First-principles data

Within DFT (PBEsol), TaTi₃Si₂Ge₂ (space group Pmmm) ((100) in-plane biaxial strain of -3%) (remark: doubtful: the average over energy may be far from the value at the Fermi level itself, and can even change the other way) is found to have a density of states within about 0.2 eV of the Fermi level of 0.600 states/eV per atom.

NbV₂Si₆ (space group C222) (at p = 2 GPa) was studied in DFT (PBEsol), where its density of states within about 0.2 eV of the Fermi level equals 0.487 states/eV per atom.

SrHfZn₂ (space group P4/mmm) was studied in r2SCAN meta-GGA, where its density of states within about 0.2 eV of the Fermi level equals 0.473 states/eV per atom.

Within DFT (PBEsol), Ga₃AlN₃As (space group P3m1) is found to have a density of states within about 0.2 eV of the Fermi level of 0.101 states/eV per atom.

Within DFT (PBE), ZrCuPb₂ (space group P4/nmm) (in the ZrCuSn₂ lattice) is found to have a density of states within about 0.2 eV of the Fermi level of 0.515 states/eV per atom.

AlHg (space group P-6m2) was studied in r2SCAN meta-GGA, where its density of states within about 0.2 eV of the Fermi level equals 0.395 states/eV per atom and its mean Fermi velocity equals 13.29 10⁵ m/s.

Within DFT (PBEsol), GaBPAs (space group P3m1) ((0001) biaxial strain, ε∥ = -2.4%, ε⊥ = 0) is found to have a density of states within about 0.2 eV of the Fermi level of 0.168 states/eV per atom, a mean Fermi velocity of 4.218 10⁵ m/s, an energy relative to the unstrained cell of 14.12 meV/atom and a mean in-plane stress, positive in tension of -5.842 GPa.

Cu₄PtNi₂Al (space group R3̄m) was studied in optB88-vdW, where its density of states within about 0.2 eV of the Fermi level equals 0.494 states/eV per atom.

TiVSi₂ (space group Pmmm) was studied in DFT (PBE), where its density of states within about 0.2 eV of the Fermi level equals 0.690 states/eV per atom.

SbAs₇ (space group Pm) ((100) biaxial strain, ε∥ = +1.5%, ε⊥ = 0) was studied in DFT-LDA, where its density of states within about 0.2 eV of the Fermi level equals 0.103 states/eV per atom.

Ca₂Ag₃Ga₃ (space group Pm) ((010) in-plane biaxial strain of +1.5%) was studied in DFT (PBEsol), where its density of states within about 0.2 eV of the Fermi level equals 0.483 states/eV per atom.

Within LAK, BaHg₂As₂ (space group I4/mmm) (ε = +2.4% along [110], all other strain components zero) is found to have a density of states within about 0.2 eV of the Fermi level of 0.334 states/eV per atom.

Within AM05, Ga2TeS (space group P4/mmm) (at 4 GPa) is found to have a density of states within about 0.2 eV of the Fermi level of 0.302 states/eV per atom and a mean Fermi velocity of 9.734 10⁵ m/s.

LiMg₂Hg (space group Fm3̄m) (in the LiMg₂Tl lattice) was studied in DFT (PBE), where its density of states within about 0.2 eV of the Fermi level equals 0.270 states/eV per atom and its mean Fermi velocity equals 10.96 10⁵ m/s.

Within DFT-LDA, TaVN2 (space group Amm2) is found to have a density of states within about 0.2 eV of the Fermi level of 0.120 states/eV per atom.

Within r2SCAN+rVV10, Pb₂Si₃C₄Ge (space group P3m1) ((0001) in-plane biaxial strain of -0.75%) is found to have a density of states within about 0.2 eV of the Fermi level of 0.143 states/eV per atom.

Within MS2, AuSbS₂ (space group R3̄m) is found to have a density of states within about 0.2 eV of the Fermi level of 0.278 states/eV per atom and a mean Fermi velocity of 6.949 10⁵ m/s.

Within DFT-LDA, ZrTiSe₄ (space group P2/m) ((100) in-plane biaxial strain of -3%) is found to have a density of states within about 0.2 eV of the Fermi level of 0.261 states/eV per atom, an energy relative to the unstrained cell of 18.48 meV/atom and a mean in-plane stress, positive in tension of -4.578 GPa.

Within PW91, CdPbSe₂ (space group P4mm) is found to have a density of states within about 0.2 eV of the Fermi level of 0.154 states/eV per atom and a mean Fermi velocity of 5.733 10⁵ m/s.

orthorhombic RuB₂ (-1.6% strain applied along the [100] axis) was studied in DFT (PBEsol), where its density of states within about 0.2 eV of the Fermi level equals 0.198 states/eV per atom, its energy relative to the unstrained cell equals 2.809 meV/atom and its uniaxial stress, positive in tension equals -6.708 GPa.

HfTi₂V₂N₅ (space group Immm) (under +4.5% shear between [100] and [001]) was studied in DFT (PBEsol), where its density of states within about 0.2 eV of the Fermi level equals 0.609 states/eV per atom, its energy relative to the unstrained cell equals 13.29 meV/atom and its shear stress equals 9.923 GPa.

TiMo₃N₄ (space group P6̄m2) was studied in DFT (PBEsol), where its density of states within about 0.2 eV of the Fermi level equals 0.453 states/eV per atom.

Within DFT (PBE), CaFeCoAs2 (space group I-4m2) is found to have a density of states within about 0.2 eV of the Fermi level of 0.539 states/eV per atom.

Within r2SCAN meta-GGA, ZrMoN₂ (space group R3̄m) is found to have a density of states within about 0.2 eV of the Fermi level of 0.522 states/eV per atom and a mean Fermi velocity of 4.820 10⁵ m/s.

Sc (space group Im3̄m) was studied in r2SCAN meta-GGA, where its density of states within about 0.2 eV of the Fermi level equals 2.261 states/eV per atom, its mean Fermi velocity equals 2.352 10⁵ m/s, its shear modulus (Hill average) equals 14.79 GPa, its Young's modulus (Hill average) equals 40.72 GPa, its elastic constant C11 equals 63.34 GPa and its elastic constant C12 equals 50.84 GPa. Experiment gives Sc (P63/mmc) a shear modulus of 29.1 GPa (CRC handbook value) and a Young's modulus of 78 GPa (polycrystal, 298 K).

IrNi₃Si₄ (space group Pm) ((010) biaxial strain, ε∥ = +1.5%, ε⊥ = 0) was studied in DFT (PBEsol), where its density of states within about 0.2 eV of the Fermi level equals 0.275 states/eV per atom, its energy relative to the unstrained cell equals 6.844 meV/atom and its mean in-plane stress, positive in tension equals 5.738 GPa.

Within DFT (PBE), Ba₂PbSnO₆ (space group P4/mmm) ((001) in-plane biaxial strain of -3%) (remark: doubtful) is found to have a density of states within about 0.2 eV of the Fermi level of 0.050 states/eV per atom.

Se (space group Pmc2₁) (at p = 4.5 GPa) was studied in r2SCAN meta-GGA, where its density of states within about 0.2 eV of the Fermi level equals 0.428 states/eV per atom and its mean Fermi velocity equals 12.52 10⁵ m/s.

Cu3Au-type Pt₃Sn (at p = 6 GPa) was studied in r2SCAN meta-GGA, where its density of states within about 0.2 eV of the Fermi level equals 0.269 states/eV per atom and its mean Fermi velocity equals 3.297 10⁵ m/s.

Mn2PAs (space group P-6m2) was studied in DFT (PBEsol), where its density of states within about 0.2 eV of the Fermi level equals 0.802 states/eV per atom, its mean Fermi velocity equals 3.094 10⁵ m/s, its spin polarisation near the Fermi level equals -19.79 % and its largest spin moment on one atom equals 2.089 μB.

Ru₇Pt₃ (space group Amm2) (-2.4% strain applied along the [001] axis) was studied in DFT-LDA, where its density of states within about 0.2 eV of the Fermi level equals 1.008 states/eV per atom.

Pt₃NiGe₂Si₂ (space group Pm) ((001) in-plane biaxial strain of -3%) was studied in r2SCAN meta-GGA, where its density of states within about 0.2 eV of the Fermi level equals 0.290 states/eV per atom.